Simulation summary

PBEsol predicts that TiTa2C2 (space group Immm) has a ΔHf of -0.72 eV/atom.
PBEsol predicts that orthorhombic copper(II) carbodiimide (space group Cmcm) (in the unit cell of NiCN2) has a ⟨dNN⟩ of 1.435 Å and a mean distance d_avg of the 6 nearest atoms from the Cu site of 2.056 Å.
PET-OMat-S (machine-learned potential) gives tetragonal SnAgAuPd (space group I-4m2) (remark: doubtful: it relaxed to a cell whose proportions differ from the given one's by over 8%) a second-order elastic constant C44 of 38.28 GPa, a polycrystalline Poisson's ratio ν (Hill average) of 0.433, a speed of sound (longitudinal, polycrystalline) of 3.195 km s⁻¹, a speed of sound (shear waves, polycrystal) of 1.096 km s⁻¹ and a Debye temperature from elastic wave velocities of 140.6 K.
LAK gives W2NiAl3 (space group R-3m) (-4.5% uniaxial strain along [0001]) a DOS within ~0.2 eV of EF of 0.355 states/eV per atom.
SevenNet-l3i5 (machine-learned potential) gives orthorhombic ZnCs2Cl3F2 (space group Amm2) an average volume per atom of 29.4 Å³/atom.
PBEsol gives tetragonal Ru2ZrSb (space group P4/mmm) a Debye temperature from elastic wave velocities of 358.9 K.
PBEsol gives orthorhombic HgBe3S4 (space group Cmmm) a ΔHf of -0.33 eV/atom.
PET-OMAD-S+D3(BJ) (machine-learned potential) predicts that orthorhombic Cd2ZnMg2S5 (space group Imm2) has a ΔHf of -1.03 eV/atom.
PBEsol gives tetragonal Al2NiMo (space group P4mm) a ρ of 6.231 g/cm³, a ⟨dNN⟩ of 2.577 Å, a unit-cell parameter a of 2.670 Å, a lattice parameter c of 7.796 Å and a mean distance d_avg of the 12 nearest atoms from the Al site of 2.756 Å.
SG4 gives orthorhombic ZnBeS2 (space group Pmn21) (remark: without LO-TO splitting) a maximum zone-center phonon frequency (no LO-TO splitting) of 593 cm^-1.
r2SCAN+D3(BJ) gives ZnHfN2 (space group I-42d) (+0.8% biaxial strain in the (001) plane) (remark: without LO-TO splitting) a maximum zone-center phonon frequency (no LO-TO splitting) of 754 cm^-1.
HSE06 gives rhombohedral Sn3Bi2P6 (space group R3m) (in the unit cell of Bi2Sn3As6) a theoretical band gap of 0.00 eV.
r²SCAN predicts that monoclinic Mo5Ta (space group P2/m) (under uniaxial strain of -1% in the [100] direction) (remark: without LO-TO splitting) has a maximum zone-center phonon frequency (no LO-TO splitting) of 276 cm^-1.
vdW-DF-cx+SOC predicts that hexagonal NiNb2 (space group P63/mmc) has a DOS within ~0.2 eV of EF of 1.357 states/eV per atom.
PET-MAD-S 1.6 (machine-learned potential) gives monoclinic In3AuBa2 (space group Cm) an average volume per atom of 30.7 Å³/atom.
MACE-MPA-0 (machine-learned potential) predicts that rhombohedral BiNa2KBr6 (space group R3) (+1.6% equibiaxial strain in (0001)) has an average volume per atom of 36.1 Å³/atom.
HSE06 predicts that trigonal Mo3Nb2HfN6 (space group P312) has a ΔHf of -0.79 eV/atom.
PBEsol gives rhombohedral KNbO3 (space group R3m) (remark: without LO-TO splitting) a maximum zone-center phonon frequency (no LO-TO splitting) of 568 cm^-1. Experimentally, it has a highest zone-centre phonon of 600 cm⁻¹ (A1(TO) frequency).
HSE06 gives CsYLuF7 (space group Amm2) (on the lattice of CsLuScF7) a theoretical band gap of 8.99 eV.
TM predicts that cubic La3MgN (space group Pm-3m) has a DOS within ~0.2 eV of EF of 0.911 states/eV per atom.
PET-MAD-S 1.6 (machine-learned potential) predicts that rhombohedral ScCsS2 (space group R-3m) has a lowest Γ-point phonon frequency excluding acoustic modes (imaginary reported as negative) of 67.22 cm^-1.
r²SCAN predicts that orthorhombic Zn3CaMgTe5 (space group Imm2) has a ρ of 4.617 g/cm³, a ⟨dNN⟩ of 2.728 Å, a unit-cell parameter a of 4.447 Å, a lattice constant b of 4.454 Å, a lattice parameter c of 32.63 Å and a mean distance d_avg of the 4 nearest atoms from the Te site of 2.765 Å.
PBEsol+D3(BJ) predicts that hexagonal AgSrSb (space group P63/mmc) has a ΔHf of -0.77 eV/atom.
PET-OMat-S+D3(BJ) (machine-learned potential) gives Al4SiC4 (space group P63mc) (+2% uniaxial strain along [1-100]) a total energy per atom referenced to zero strain of 4.223 meV atom⁻¹ and a uniaxial normal stress (compression negative) of 6.074 GPa.